Calculated properties

| crystal | symmetry | case | theory | remark | electron affinity (EA) [eV] | measured |
|---|---|---|---|---|---|---|
| sphalerite-type cadmium telluride (110) | - | 6.8 Å thick layer | GGA-PBEsol | - | 3.68 | CdTe (zinc blende, F-43m): electron affinity = 4.28 eV (300 K) |
| orthorhombic ordered GeSe$_{0.5}$S$_{0.5}$ | No. 26 | free-standing 2D crystal, 2 monolayers | LDA | doubtful | 3.69 | - |
| InScO3 | C2/m | (001) surface, 19.7 Å film | GGA-PBEsol | - | 3.66 | - |
| thortveitite (Sc2Si2O7) | C2/m | (110) surface, 15.2 Å film | GGA-PBE | - | 3.25 | - |
| strontium sulfide | - | film, in (110) orientation,, t ≈ 8 Å, outermost Sr atoms replaced with Ca | GGA-PBEsol | - | 2.43 | - |
| SnSSe | P2/m | sheet, 3 layers | optB88-vdW | - | 5.57 | - |
| GaSe | - | neutral Se vacancy in a sheet, 32-atom cell | r²SCAN | doubtful | 3.92 | - |
| Ge4Te3Se | - | sheet | GGA-PBEsol | - | 3.52 | - |
| 4H-silicon carbide (10$\bar{1}$0) | - | slab thickness 8.0 Å, H-passivated | HSE06@PBE | - | 1.86 | - |
| anatase titanium dioxide (110) | - | 4.0 Å thick layer | WC | - | 4.17 | TiO2 (anatase, I41/amd): electron affinity = 4.1 eV (conduction band minimum relative to vacuum) |
| triclinic arsenic trisulfide | No. 2 | free-standing 2D crystal, 2 monolayers | HSE06@PBE | - | 3.28 | - |
| GeSiO4 | Cmmm | (010) surface, 12.3 Å film | WC | - | 5.33 | - |
| monoclinic calcium magnesium iodide CaMg$_{2}$I$_{6}$ | No. 12 | free-standing 2D crystal, 2 monolayers | LDA | - | 3.30 | - |
| orthorhombic titanium tin sulfide TiSnS$_{4}$ (110) | No. 74 | 5.0 Å thick layer | GGA-PBEsol | - | 5.29 | - |
| tetragonal tungsten trisulfide | No. 130 | free-standing 2D crystal, 2 monolayers | rev-vdW-DF2 | - | 4.94 | - |
| trigonal lanthanum bismuth sulfide LaBiS$_{3}$ (11$\bar{2}$0) | No. 156 | 4.6 Å thick layer | GGA-PBE | - | 3.93 | - |
| rutile-type silica (110) | - | 5.9 Å thick layer | GGA-PBEsol | - | 4.12 | SiO2 (phase not stated): electron affinity = 0.9 eV |
| rhombohedral CuInPI (11$\bar{2}$0) | No. 160 | 10.3 Å thick layer | GGA-PBEsol | - | 3.82 | - |
| H$_{3}$OCl | - | S atom occupying an O lattice site ($\mathrm{S_{O}}$) in a sheet, 1 of 4 replaced | PW91 | doubtful | 2.14 | - |
| tetragonal ordered Ga$_{0.8}$Al$_{0.2}$P (100) | No. 82 | 17.4 Å thick layer | HSE06@PBE | - | 3.19 | - |
| monoclinic mercury phosphide HgP$_{4}$ (010) | No. 14 | 15.6 Å thick layer | LAK | - | 4.33 | - |
| rock-salt CaSe | Fm-3m | (001) surface, 8.8 Å film | GGA-PBEsol | - | 2.66 | CaSe (Fm-3m): electron affinity = 2.32 eV (temperature dependence of conductivity and thermionic emission) |
| BaSrF4 | R-3m | (11-20) surface, 6.4 Å film | GGA-PBE | - | 1.01 | - |
| orthorhombic ordered WS$_{1.5}$Se$_{0.5}$ | No. 31 | free-standing 2D crystal, 3 monolayers | HSE | doubtful | 4.53 | - |
| silicon nitride | - | film, in (0001) orientation,, t ≈ 7 Å, outermost N atoms replaced with P | GGA-PBEsol | - | 4.38 | - |
| trigonal Cd$_{2}$HgS$_{2}$Te (11$\bar{2}$0) | No. 156 | 4.3 Å thick layer | HSEsol | - | 3.66 | - |
| monoclinic BaSeS$_{3}$ (001) | No. 11 | 20.4 Å thick layer | PBE0@PBE | - | 3.30 | - |
| zinc-blende tin carbide (110) | - | slab thickness 10.8 Å, H-passivated | GGA-PBEsol | - | 2.68 | - |
| monoclinic hafnium oxide (010) | No. 14 | 10.3 Å thick layer | GGA-PBEsol | - | 1.74 | HfO2 (phase not stated): electron affinity = 2.7 eV |
| Ga2Te3 | Cc | (010) surface, 6.4 Å film | PBEsol+D3 | - | 4.47 | - |
| rhombohedral gallium aluminum oxide GaAlO$_{3}$ (11$\bar{2}$0) | No. 161 | 4.9 Å thick layer | GGA-PBEsol | - | 4.80 | - |
| CsCNS | Pnma | (100) surface, 7.9 Å film | PBE0@PBE | - | 0.79 | - |